Calculated properties

HSE06 gives Ag4Au4Al (space group Cm, #8) an average volume per atom of 17 Å3/atom. HSE06 predicts that Hf5Zr3N8O4 (space group Imm2) has an average volume per atom of 17 Å3/atom. PBEsol gives Hf3TiP5 (space group Cm, #8) an average volume per atom of 18 Å3/atom. r2SCAN predicts that Ni4Pt4Cu (space group I4/mmm, #139) has an average volume per atom of 13 Å3/atom. r²SCAN+rVV10 gives Ga5BN6 (space group P-62m) an average volume per atom of 12 Å3/atom. PET-OMat-S (machine-learned potential) gives Ti2NbCo3 (space group Imma, #74) an average volume per atom of 13 Å3/atom. PET-OMAD-S (machine-learned potential) gives SrZn3 (space group C2/m, #12) an average volume per atom of 20 Å3/atom. PBEsol predicts that K4Sr3CdBi4 (space group I-42m, #121) has an average volume per atom of 41 Å3/atom. SevenNet-0+D3(BJ) (machine-learned potential) gives Ba4Sn3GeO12 (space group P1) an average volume per atom of 19 Å3/atom. SevenNet-l3i5 (machine-learned potential) predicts that YAuAgIn (space group Imm2, #44) has an average volume per atom of 21 Å3/atom. PBEsol gives In3AlN2P2 (space group Cm, #8) (remark: doubtful: it relaxed to a cell whose proportions differ from the given one's by over 8%) an average volume per atom of 19 Å3/atom. PET-MAD-S 1.6 (machine-learned potential) predicts that LaScAgGa (space group F-43m, #216) has an average volume per atom of 24 Å3/atom. r²SCAN+D3(BJ)-ATM+SOC predicts that PtCu2 (space group P-3m1) has an average volume per atom of 13 Å3/atom. PBEsol predicts that BaCaPt3Cu (space group R3m, #160) has an average volume per atom of 19 Å3/atom. r2SCAN gives Zr4N3 (space group I4/mmm) an average volume per atom of 14 Å3/atom. PBEsol gives Zr3Hf2TiPd6 (space group Cmmm, #65) an average volume per atom of 18 Å3/atom. In experiments on AlSb (F-43m), the volume is 28.86 Å³/atom (diffraction). HSE06 predicts that AlSb (space group P4_2/mnm, #136) has an average volume per atom of 31 Å3/atom. r2SCAN gives Mg5ZnGe3O12 (space group P1, #1) an average volume per atom of 13 Å3/atom. PBEsol predicts that Tl2Cu2HfS4 (space group C2/m, #12) has an average volume per atom of 20 Å3/atom. r2SCAN gives InSnSb (space group P3m1, #156) an average volume per atom of 29 Å3/atom. r2SCAN predicts that La5AgIn4 (space group P4/mmm) has an average volume per atom of 30 Å3/atom. PBEsol predicts that Hf2NbGa (space group P4/mmm, #123) has an average volume per atom of 19 Å3/atom. PET-OMAD-S (machine-learned potential) gives Zr3Si2Ge (space group C2/c, #15) an average volume per atom of 18 Å3/atom. LDA gives SrHfO3 (space group Cmcm, #63) an average volume per atom of 20 Å3/atom. PBEsol gives Li8TeS3 (space group Pm-3m, #221) an average volume per atom of 17 Å3/atom. r2SCAN gives LaAuAgGe2 (space group I-4m2, #119) an average volume per atom of 21 Å3/atom. SevenNet-0 (machine-learned potential) predicts that AgSbH6 (space group Fm-3m) has an average volume per atom of 11 Å3/atom. r2SCAN gives GaAl4N2P3 (space group Cm) an average volume per atom of 16 Å3/atom. PBEsol gives Ti2V2Cu (space group Fmmm, #69) an average volume per atom of 14 Å3/atom. EAM (force field) predicts that PtAg2Cu3 (space group R3m) has an average volume per atom of 14 Å3/atom. PBEsol gives La2NiPtO6 (space group P2_1/c, #14) an average volume per atom of 12 Å3/atom. As measured, Pt3In (Pm-3m) has a volume of 15.86 Å³/atom (diffraction). r²SCAN+rVV10 predicts that Pt3In (space group P63/mmc) has an average volume per atom of 16 Å3/atom.